Computed values

Formula	Space group	Case	observed	Method	Remark	Result
ScAl3As4S16	I-4	-	-	r2SCAN+D3(BJ)-ATM	-	formation energy -0.64 eV per atom
In1 Pd1	-	(001)-oriented slab, about 10 Å thick, with Al for the outermost In	-	r2SCAN	-	work function 4.47 eV
Ba2Au	I4/mcm	-	-	HSE06	-	theoretical band gap 0.00 eV
Pd2 Y1 Zn4	P4₂/mnm, No. 136	-	-	HISS	-	theoretical band gap 0.00 eV
M-yttrium orthotantalate	C2/c, No. 15	Mn_Ta, 1 in 4	undoped YTaO4 (C2/c): band gap 5.0 eV (transmittance)	GW (G₀W₀@r2SCAN)	-	theoretical widest gap near the Fermi level 2.946 eV; theoretical gap between filled and empty levels 2.946 eV
In1 La1 Se3 Zn1	P2₁/m, No. 11	-	-	MACE-MPA-0 (machine-learned potential)	-	elastic Debye temperature 179.8 K
Ca1 O5 Ti2	P-1, No. 2	-	-	r2SCAN	doubtful	hole mass (harmonic mean over directions) 5.029 m_e
Ag1 Cu1 Sn1	F-43m, No. 216	-	-	PBEsol	-	bulk modulus 93 GPa